Calculated properties

CaGeO3 (space group No. 140) | MACE-MPA-0 (machine-learned potential) | atomic volume: 10.8 Å³ per atom [experiment: CaGeO3 (Pnma): volume = 10.32 Å³/atom (diffraction)]
NbMoHf2O8 (space group C222) | PET-OMat-S (machine-learned potential) | atomic volume: 14.1 Å³ per atom
MgSnFeF6 (space group C2) | PET-OMat-S (machine-learned potential) | atomic volume: 14.7 Å³ per atom
Pt2Zn4AlSi (space group No. 187) | DFT-r2SCAN | atomic volume: 15.2 Å³ per atom
Ag3Cu2Al3 (space group No. 160) | EAM (force field) | atomic volume: 15.8 Å³ per atom
TiNi6Ga (space group No. 123) | DFT-HSE06 | atomic volume: 11.2 Å³ per atom
Ta2PtNiCu2Al2 (space group No. 115) | DFT-r2SCAN | atomic volume: 14.2 Å³ per atom
MoCo3Al2 (space group No. 123) | DFT-PBEsol | atomic volume: 11.6 Å³ per atom
NbV5CoRh (space group No. 25) | PET-OMat-S (machine-learned potential) | atomic volume: 13.8 Å³ per atom
LaS2 (space group Pnma) | DFT-PBEsol | atomic volume: 22.1 Å³ per atom [experiment: volume = 22.93 Å³/atom (diffraction)]
ZrNiCuAl (space group No. 187) | EAM (force field) | atomic volume: 15.5 Å³ per atom
Co2Ni3Cu2 (space group No. 107) | DFT-PBEsol | atomic volume: 10.6 Å³ per atom